Simulation summary

CrMgF₆ (space group R-3) by PET-OMat-S (machine-learned potential) → volume 13 Å³ per atom; vs measured: volume = 12.29 Å³/atom (diffraction)